DFT results

Q: What does HSE03 give for a two-dimensional crystal of Bi2GeSe4 (space group R3m) (2 layers) (remark: doubtful: the k-mesh, or the interpolation on it, may be too coarse)?
A: The workfunction is 4.69 eV.

Task: estimate the GGA-PBE result for a thin film exposing the (111) face of AlSc3 (about 10 Å thick, with Ni for the outermost Sc).
Answer: workfunction 4.34 eV

Task: estimate the rev-vdW-DF2 result for a two-dimensional crystal of BiGeSbTe4 (space group Pm) (2 layers) (remark: doubtful).
Answer: workfunction 5.40 eV

Task: estimate the r2SCAN+D3(BJ) result for a two-dimensional crystal of NbS4Se4W3 (space group Cm) (1 layer).
Answer: workfunction 5.65 eV

Q: What does AM05 give for CoNi2Si6 (001) (space group Immm) (22.6 Å film)?
A: The workfunction is 4.77 eV.

Task: estimate the revPBE+D3(BJ) result for C2GeSi3 (100) (space group I-4m2) (4.9 Å film).
Answer: workfunction 4.79 eV

Task: estimate the r²SCAN result for GeNi2Si (010) (space group Pmc21) (11.5 Å film).
Answer: workfunction 4.38 eV

Q: What does GGA-PBE give for Ge2NbTi (010) (space group Cmmm) (7.0 Å film)?
A: The workfunction is 3.66 eV.

Task: estimate the revPBE+SOC result for C2TaV (110) (space group P4/mmm) (8.6 Å film).
Answer: workfunction 3.64 eV

Task: estimate the r²SCAN result for the (010) surface of W2MoGeSi5 (space group Cm) (4.6 Å film).
Answer: workfunction 4.64 eV

Q: What does GGA-PBE give for hexagonal close-packed nickel (10-10) (12.9 Å film)?
A: The workfunction is 4.92 eV.
Experiment gives Ni (fcc, Fm-3m) a work function of 5.15 eV.

Task: estimate the GGA-PBEsol result for the (0001) surface of hexagonal WSi2 (space group P6222) (8.8 Å film).
Answer: workfunction 4.34 eV
When WSi2 (I4/mmm) is measured, the work function is 4.62 eV.

Task: estimate the revPBE result for the (100) surface of FeCoNi (space group I4mm) (6.1 Å film).
Answer: workfunction 3.76 eV

Task: estimate the r²SCAN result for a (0001)-oriented surface of elemental thallium (Tl) (space group P63/mmc) (11.1 Å film).
Answer: workfunction 3.48 eV
Experiment gives Tl (P63/mmc) a work function of 3.84 eV (contact potential difference).

Task: estimate the GGA-PBEsol result for CuNiS2Se2 (110) (space group P2/m) (5.8 Å film).
Answer: workfunction 5.09 eV

Task: estimate the r²SCAN result for AgTi3 (111) (space group Pm-3m) (9.3 Å film).
Answer: workfunction 4.22 eV

Task: estimate the GGA-PBE result for LaNiSiZn (100) (space group Cmmm) (4.2 Å film).
Answer: workfunction 3.76 eV

Q: What does r²SCAN give for a (110) film of ScS (about 11 Å thick)?
A: The workfunction is 2.86 eV.

Q: What does GGA-PBE give for a thin film exposing the (001) face of nickel monosilicide (NiSi) (about 8 Å thick)?
A: The workfunction is 4.51 eV.

Q: What does GGA-PBEsol give for a two-dimensional crystal of Se4SnTa?
A: The workfunction is 5.30 eV.

Q: What does DFT-LDA give for the (110) surface of NbTaMo2 (space group Fm-3m) (4.5 Å film)?
A: The workfunction is 4.70 eV.

Task: estimate the GGA-PBE result for cubic tantalum(IV) carbide (001) (4.5 Å film).
Answer: workfunction 3.29 eV
Experiment gives it a work function of 4.3 eV ((001) face, experiment quoted from Aizawa).

Task: estimate the GGA-PBEsol result for a two-dimensional crystal of CuO2Sn (space group P4mm) (3 layers) (remark: doubtful).
Answer: workfunction 4.85 eV

Task: estimate the GGA-PBE result for SnTeZr (100) (space group P4/nmm) (6.2 Å film).
Answer: workfunction 4.26 eV